First-principles data

HSE06 run on PbSiO4 (space group I41/amd) finished: calculated Eg^dir = 2.10 eV, density = 7.23 g/cm3, formation energy with respect to competing phases = 177 meV per atom
HSE06 run on HfW₃O₈ (space group P3m1) finished: calculated Eg^dir = 2.15 eV, density = 10.31 g/cm3, formation energy with respect to competing phases = 19 meV per atom
r2SCAN run on Pd₄HgIn₃ (space group Im3̄m) finished: density = 11.55 g/cm3, formation energy with respect to competing phases = 35 meV per atom, atomisation energy per atom = 3.48 eV/atom, DOS(EF) = 0.33 per eV per atom
r2SCAN+rVV10 run on CsK2As7P4 (space group P-1) finished: density = 3.42 g/cm3, formation energy with respect to competing phases = 36 meV per atom, atomisation energy per atom = 3.05 eV/atom
PBE, for the best-conducting or the mean polarisation run on Lu₄NH₄ (space group P3̄m1), wavelength: 633, thickness: 10 finished: lowest plasmon energy ħω_p (highest-conductivity or averaged polarization) = 15.56 eV
PBEsol run on PdAg₂Cd (space group I4/mmm) finished: density = 10.88 g/cm3, DOS(EF) = 0.30 per eV per atom
r2SCAN run on RbHTe (space group P4mm) finished: mean atomic volume = 32 Å³ per atom
r2SCAN run on Ti₂Sb (space group I4/mmm) finished: maximum magnetic moment on an individual atom = 0.58 Bohr magnetons, μ0M = 0.00 T, abs(P(EF)) = 0.0 %
PBE run on KTe₃ (space group Cmcm) finished: mean atomic volume = 39 Å³ per atom
r2SCAN run on TaO(PO₄) (space group P4₁) finished: formation energy with respect to competing phases = 45 meV per atom
HSE06 run on Zn₂Te₃O₈ (space group C2/c) finished: mean atomic volume = 15 Å³ per atom; vs measured: volume = 14.82 Å³/atom (diffraction)
HSE06 run on orthorhombic Ca2Si (space group Pnma) finished: calculated band gap = 0.7 eV; vs measured: band gap = 0.9 eV (298 K)